Calculated properties

[LDA] rock-salt CdS in Fm-3m, -1% biaxial strain in the (110) plane: lowest optical phonon at the zone centre (negative if imaginary) = 142.8 cm⁻¹
[rigid-ion Morse (force field)] ZrGeO4 in Cmmm: volume = 11.1 Å³/atom; vs measured: ZrGeO4 (I41/a): volume = 10.41 Å³/atom (diffraction)